DFT results

formula  space group  system  functional  remark  calculated band gap [eV]  measured
cubic Ba2O6ScV  Fm-3m, no. 225  -  hybrid DFT (HSE06)  -  2.75  -
In3AlSbAs3  Pmm2  -  GW (G0W0 from r²SCAN)  -  0.74  -
monoclinic gold(III) phosphate (AuPO4)  C2/c, no. 15  -  hybrid DFT (HSE06)  -  3.50  -
rhombohedral IrRbS2  R3m, no. 160  -  WC  -  1.14  -
cubic AlBaHfIr  F-43m, no. 216  -  B3PW91  -  0.84  -
α-titanium  P6_3/mmc, no. 194  ε = +1% along [11-20], all other strain components zero  AM05  -  0.00  unstrained Ti (P63/mmc): band gap 0 eV (a metal, no gap)
rhombohedral Ba2BiO6Sb  R-3, no. 148  -  hybrid DFT (HSE06)  -  2.92  -
Ag3PO4  P-3m1  -  DD-PBE0  -  2.39  -
TaNi2Al  Fm-3m  on the lattice of HfNi2Al  DFT (r2SCAN)  -  0.00  unstrained TaNi2Al (Heusler, Fm-3m): band gap 0 eV (a metal, no gap)
cubic NbPt2  Fd-3m, no. 227  -  PBEsol+DMFT  -  0.00  -
PdAg2I6  P-31m  -  vdW-DF3-opt1  -  0.00  -
orthorhombic ordered Sn0.5Ge0.5O2  P2_12_12, no. 18  -  DD-RSH-CAM  -  4.72  -
AlB2  P6/mmm  -  PBEsol+SOC  -  0.00  -
rhombohedral As2B3In2P3  R3m, no. 160  -  hybrid DFT (HSE06)  -  0.00  -
zircon-type lutetium phosphate  -  P = 16 GPa  hybrid DFT (HSE06)  -  8.69  LuPO4 (I41/amd) at ambient pressure: optical gap 8.6 eV (host exciton creation energy)
rhombohedral Bi2CaO6Sn  R3, no. 146  P = 6 GPa  hybrid DFT (HSE06)  -  4.19  -
orthorhombic Hg2MgTe3  Imm2, no. 44  P = 2 GPa  DD-RSH-CAM  -  1.31  -
CsAu3Se2  P-3m1  -  hybrid DFT (HSE06)  doubtful: two programs disagree under PBEsol  2.99  -
rhombohedral barium hexafluorosilicate (BaSiF6)  R-3m, no. 166  uniaxially strained by +3% along [0001]  HISS  -  11.24  -
monoclinic ordered TiSi0.75Ge0.25  Cm, no. 8  -  AM05  -  0.00  -
tetragonal Al2ScSi  I-4m2, no. 119  -  PBEsol+SOC  -  0.00  -
orthorhombic Al2InMgSr  Imm2, no. 44  -  HISS  -  0.00  -
orthorhombic BaS6Sn2Sr  Amm2, no. 38  -  PBE0  -  1.59  -
trigonal ordered Al0.5Ga0.5N  P3m1, no. 156  2:2 superlattice  HLE16  -  3.63  -